Computed values

Calculations on Rb2UO4 (rubidium uranate) (I4/mmm, #139) with DFT (PBEsol) (remark: without LO-TO splitting) yield a highest-frequency Γ mode without LO–TO splitting of 670 cm^-1. Calculations on Hf4MnFe3 (P4/mmm, #123) with r²SCAN+SOC yield a calculated electronic band gap of 0.00 eV. With SevenNet-l3i5 (machine-learned potential), we obtain for Hf2Mn3Fe (R-3m) (remark: without LO-TO splitting) a highest-frequency Γ mode without LO–TO splitting of 268 cm^-1. Calculations on Pb3Zn3S2Se4 (Cm, #8) with HSE06 hybrid DFT yield a volumetric mass density of 5.719 g cm⁻³, a ⟨dNN⟩ of 2.515 Å, an a-axis length of 15.82 Å, a length of lattice vector b of 4.110 Å, a cell length c of 10.70 Å and a conventional unit cell angle β of 90.55 deg. Calculations on Ru9Ni (P-6m2, #187) with BEEF-vdW yield a D(E) averaged from about 0.2 eV below to about 0.2 eV above EF of 0.982 states/eV per atom. Calculations on Ti3Se2Te4 (P-6m2) with PBEsol+DMFT yield a largest screened d-shell local moment in the paramagnetic phase of 0.081 μ_B, a largest instantaneous d-shell moment m_inst of 1.509 μ_B and a quasiparticle mass enhancement 1/Z of 1.103. Calculations on SnGeSi4 (P-3m1, #164) with SevenNet-l3i5 (machine-learned potential) yield a mean atomic volume of 23.3 Å³/atom. Calculations on Li3AuS2 (R32, #155) with r2SCAN meta-GGA yield an enthalpy of formation of -0.98 eV/atom. Calculations on CoAu3Sn4 (P-3m1) with HSE06 hybrid DFT yield a D(E) averaged from about 0.2 eV below to about 0.2 eV above EF of 0.328 states/eV per atom, a Hill shear modulus of 32.60 GPa, a Hill-averaged Young's modulus of 88.21 GPa, a c11 of 135.7 GPa, a c12 of 93.72 GPa and a c13 of 68.63 GPa. Calculations on La3Mg4Y (P4/mmm) with HSEsol yield a calculated electronic band gap of 0.00 eV. Calculations on CrPt (Pmma) (-3% biaxial strain in the (001) plane) with PBEsol+DMFT yield a largest screened d-shell local moment in the paramagnetic phase of 1.911 μ_B, a largest instantaneous d-shell moment m_inst of 2.800 μ_B and a quasiparticle mass enhancement 1/Z of 3.150. With CHGNet 0.3.0+D3(BJ) (machine-learned potential), we obtain for C10H2I2O2S2 (P21/c, #14) (at p = 4.5 GPa) a mean atomic volume of 12.2 Å³/atom. As measured, C10H2I2O2S2 (P21/c) at ambient pressure has a volume of 16.37 Å³/atom (93 K, diffraction).